Calculated properties

calcium fluoride [Fm-3m], +1.5% uniaxial strain along [110] by PBE+D3(BJ) (remark: without LO-TO splitting) -> highest phonon wavenumber at q = 0 (without LO–TO splitting) 320 cm-1 [observed: unstrained CaF2 (fluorite, Fm-3m): highest zone-centre phonon = 320 cm⁻¹ (Raman spectroscopy)]
ZnCdHgSe<sub>3</sub> [P3m1] by DFT (PBEsol) (remark: without LO-TO splitting) -> highest phonon wavenumber at q = 0 (without LO–TO splitting) 214 cm-1
BST50 [P4/mmm], +0.5% uniaxial strain along [001] by DFT (PBE) -> CBM effective mass 0.60 m0
Li2ClI [R-3m], -3.6% biaxial strain in the (10-10) plane by DFT-LDA -> strain along the (10-10) plane normal 2.920 %
tistarite (titanium(III) oxide) by LAK (remark: doubtful) -> density of electronic states g(E) within roughly 0.2 eV on either side of the Fermi level 0.325 states/eV per atom
Ca<sub>3</sub>V<sub>2</sub>O<sub>7</sub> [Cmc2<sub>1</sub>] by PBE+U -> highest spin magnetic moment among all atomic sites 0.970 Bohr magnetons
Zr<sub>4</sub>GeAs<sub>7</sub> [Pm] by PET-MAD-S 1.6 (machine-learned potential) -> bulk modulus B<sub>0</sub> 103 GPa
rock-salt CdTe [Fm-3m] by DFT (PBEsol) -> elastic modulus C<sub>44</sub> 15.53 GPa, Poisson's ratio (Hill) 0.333, polycrystalline longitudinal sound velocity 3.391 km/s, polycrystalline transverse sound velocity 1.696 km/s, Debye temperature Θ<sub>D</sub> from the average sound velocity 188.9 K [observed: CdTe (F-43m): Poisson's ratio = 0.4, Debye temperature = 162 K; CdTe (zincblende, F-43m): longitudinal speed of sound = 3.35 km/s, transverse speed of sound = 1.7 km/s (300 K)]
germanium nitride [I-43d] by DFT (PBEsol) (remark: without LO-TO splitting) -> highest phonon wavenumber at q = 0 (without LO–TO splitting) 834 cm-1 [observed: Ge3N4 (Fd-3m): highest zone-centre phonon = 854 cm⁻¹ (polycrystal, Raman)]
2H-SiC [P63mc], -3% uniaxial strain along [1-100], other dimensions held by DFT (PBE) -> calculated smallest valence-to-conduction band gap at the same k-point 3.986 eV [observed: unstrained SiC (cubic, F-43m): smallest direct gap = 6.0 eV (300 K)]
paraelectric LiNbO3 [R-3c], at 10 GPa by DFT (PBEsol) -> average volume per atom 10.0 Å³/atom [observed: LiNbO3 (R-3c) at ambient pressure: volume = 10.29 Å³/atom (diffraction)]
SnGeO4 [P21/c], +0.75% biaxial strain in the (100) plane by DFT (PBE) -> average volume per atom 11.2 Å³/atom